Simulation summary

## AlPdLa [Pnma]
PBEsol results
remark: without LO-TO splitting
highest-frequency Γ mode without LO–TO splitting: 266 cm-1

## In4Cu [Im-3m]
PET-OMat-S (machine-learned potential) results
remark: without LO-TO splitting
highest-frequency Γ mode without LO–TO splitting: 176 cm-1

## Cu4Au4Ge [I4/mmm]
PBEsol results
remark: without LO-TO splitting
highest-frequency Γ mode without LO–TO splitting: 187 cm-1

## ZnAlSbSe [R3m]
PET-OMat-S (machine-learned potential) results
remark: without LO-TO splitting
highest-frequency Γ mode without LO–TO splitting: 338 cm-1

## AlRh4Ti5 [P4/mmm]
PBEsol results
remark: without LO-TO splitting
highest-frequency Γ mode without LO–TO splitting: 330 cm-1

## ordered EuS0.5Te0.5 [Pmc21]
SevenNet-l3i5 (machine-learned potential) results
remark: without LO-TO splitting
highest-frequency Γ mode without LO–TO splitting: 226 cm-1

## Ac2HfN2S2 [I4/mmm]
PBEsol results
remark: without LO-TO splitting
highest-frequency Γ mode without LO–TO splitting: 532 cm-1

## RuScCs2O6 [Fm-3m]
PBEsol results
remark: without LO-TO splitting
highest-frequency Γ mode without LO–TO splitting: 703 cm-1

## Sn3Si4Ge7 [R3m], R3m site ordering, fraction of unlike pairs = 29%
GFN1-xTB (tight binding) results
remark: without LO-TO splitting
highest-frequency Γ mode without LO–TO splitting: 345 cm-1

## Bi2Sr2Se7 [Imma]
SevenNet-0 (machine-learned potential) results
remark: without LO-TO splitting
highest-frequency Γ mode without LO–TO splitting: 163 cm-1

## Mg2GeO4 [I-42d]
rigid-ion Morse (force field) results
remark: without LO-TO splitting
highest-frequency Γ mode without LO–TO splitting: 873 cm-1
measured: Mg2GeO4 (Fd-3m): highest zone-centre phonon = 777 cm⁻¹ (powder, Raman)

## CaSrNI [P63mc]
PBEsol results
remark: without LO-TO splitting
highest-frequency Γ mode without LO–TO splitting: 438 cm-1

## Al3Cu2Ni [P4/mmm]
SevenNet-0 (machine-learned potential) results
remark: doubtful: it relaxed to a cell whose proportions differ from the given one's by over 8%; without LO-TO splitting
highest-frequency Γ mode without LO–TO splitting: 313 cm-1

## α-Li3N, biaxially strained by -2.4% in the (0001) plane
PBEsol results
remark: without LO-TO splitting
highest-frequency Γ mode without LO–TO splitting: 678 cm-1

## SrAgTeCl [P4/nmm]
PET-OMat-S (machine-learned potential) results
remark: without LO-TO splitting
highest-frequency Γ mode without LO–TO splitting: 220 cm-1

## C30H32N2O2 [P-1], at 2 GPa
r²SCAN+D3(BJ) results
remark: without LO-TO splitting
highest-frequency Γ mode without LO–TO splitting: 3213 cm-1